DFT results

[DSH] monoclinic SnPtS3Se (C2/m), neutral S on the Se site, 48 atoms per supercell: calculated widest gap near the Fermi level = 1.825 eV, calculated gap between filled and empty levels = 1.825 eV
[DSH] trigonal ZrSn2O6 (P-31m): calculated widest gap near the Fermi level = 6.188 eV, calculated gap between filled and empty levels = 6.188 eV
[HSEsol] monoclinic SrGeP2O8 (C2/m), substitutional Sn impurity at the Ge site, 1 out of 4: calculated widest gap near the Fermi level = 6.395 eV, calculated gap between filled and empty levels = 6.395 eV
[PBEsol] hexagonal ZnTe (P6_422), substitutional As impurity at the Zn site, 1 out of 12 (remark: doubtful: the moment doesn't fit the electron count, so bands are partly filled on this k-mesh): calculated widest gap near the Fermi level = 0.300 eV, calculated gap between filled and empty levels = 0.000 eV; vs experiment: undoped ZnTe (F-43m): band gap 2.26 eV (bulk)
[HSE06] monoclinic Rb2Ag2GeS4 (C2/c), substitutional Cd impurity at the Ag site (site 1 of 2), 1 out of 8: calculated widest gap near the Fermi level = 1.974 eV, calculated gap between filled and empty levels = 0.000 eV
[PBEsol] triclinic Tl3Cu3Ta2S8 (P1), substitutional Se impurity at the S site (site 1 of 4), 1 out of 16: calculated widest gap near the Fermi level = 1.738 eV, calculated gap between filled and empty levels = 1.738 eV
[GW (G₀W₀@r2SCAN)] In3Ga3Se5Te (P3m1): calculated widest gap near the Fermi level = 1.332 eV, calculated gap between filled and empty levels = 1.332 eV
[HSE06] GaAlAs2 (P3m1), neutral Ga vacancy (site 1 of 3), 48-atom cell (remark: doubtful: the moment doesn't fit the electron count, so bands are partly filled on this k-mesh): calculated widest gap near the Fermi level = 0.902 eV, calculated gap between filled and empty levels = 0.000 eV, net spin moment of the cell = 1.5 μB, largest spin moment on one atom = 0.299 μB
[DSH] triclinic Mg2VI6 (P-1), substitutional Br impurity at the I site (next to 3 Mg), 1 out of 24: calculated widest gap near the Fermi level = 4.957 eV, calculated gap between filled and empty levels = 4.957 eV, net spin moment of the cell = 12 μB, largest spin moment on one atom = 2.731 μB
[HSE06] BaB2VO6 (R-3), Zn substituting for B, 1 in 8 (remark: doubtful): calculated widest gap near the Fermi level = 1.865 eV
[HSE06] tetragonal Si3Ge2Sn (I-4m2), substitutional As impurity at the Sn site, 20% As doping: calculated widest gap near the Fermi level = 0.795 eV, calculated gap between filled and empty levels = 0.000 eV
[HISS] stibnite Sb2S3: calculated widest gap near the Fermi level = 2.053 eV, calculated gap between filled and empty levels = 2.053 eV; vs experiment: band gap 1.7 eV (orthorhombic, 300 K)
[r2SCAN0] trigonal In4P2AsSb (P3m1), substitutional Ga impurity at the In site (next to 3 P and 1 Sb), 1 out of 16 (remark: doubtful: the k-mesh, or the interpolation on it, may be too coarse): calculated widest gap near the Fermi level = 0.939 eV, calculated gap between filled and empty levels = 0.939 eV
[DD-r2SCANH] Sn2GeSi2 (P1): calculated widest gap near the Fermi level = 0.741 eV, calculated gap between filled and empty levels = 0.741 eV
[HSE06] rhombohedral MgIn2GeO6 (R3): calculated widest gap near the Fermi level = 3.759 eV, calculated gap between filled and empty levels = 3.759 eV
[HSEsol] orthorhombic SnSi5C6 (Pmm2), neutral Sn monovacancy, 48 atoms per supercell: calculated widest gap near the Fermi level = 1.491 eV, calculated gap between filled and empty levels = 1.491 eV, net spin moment of the cell = 2 μB, largest spin moment on one atom = 0.496 μB
[HSE06] monoclinic WMo3S6Te2 (Pm), neutral S monovacancy (site 6 of 6), 24 atoms per supercell: calculated widest gap near the Fermi level = 0.344 eV, calculated gap between filled and empty levels = 0.344 eV
[rSCAN] triclinic Bi2Sb4Se3Te6 (P1), substitutional S impurity at the Se site (next to 1 Bi and 5 Sb), 1 out of 6: calculated widest gap near the Fermi level = 0.304 eV, calculated gap between filled and empty levels = 0.304 eV
[HSE06] rhombohedral La2OSeF2 (R-3m), substitutional I impurity at the Se site, 1 out of 6 (remark: doubtful: a hybrid seldom loses a moment, so this one has probably kept a false state from its start): calculated widest gap near the Fermi level = 3.333 eV, calculated gap between filled and empty levels = 0.000 eV, net spin moment of the cell = 0.000 μB, largest spin moment on one atom = 0.000 μB
[HSE06] SnSiGe2 (Amm2): calculated widest gap near the Fermi level = 0.516 eV, calculated gap between filled and empty levels = 0.516 eV
[HSE06] monoclinic Nb2O5 (C2/m), substitutional Co impurity at the Nb site, 25% Co doping (remark: doubtful: the cells may be in different spin or electronic states, so their differences needn't come from the stated change): calculated widest gap near the Fermi level = 1.757 eV, calculated gap between filled and empty levels = 1.757 eV; vs experiment: undoped Nb2O5 (U3O8 type): band gap 3.3 eV
[RS-DDH] trigonal ZnS (P3m1): calculated widest gap near the Fermi level = 3.644 eV, calculated gap between filled and empty levels = 3.644 eV; vs experiment: ZnS (phase not stated): band gap 3.7 eV (0 K)
[r2SCAN+D3(BJ)-ATM] sillimanite (Al2SiO5), substitutional Zn impurity at the Si site, 1 out of 4: calculated widest gap near the Fermi level = 4.689 eV, calculated gap between filled and empty levels = 0.058 eV; vs experiment: undoped Al2SiO5 (Pnma): band gap 9.1 eV (single crystal, XPS valence edge plus core-level electron energy loss onset)
[HSE06] GaAl3As2Sb2 (P3m1): calculated widest gap near the Fermi level = 0.443 eV, calculated gap between filled and empty levels = 0.443 eV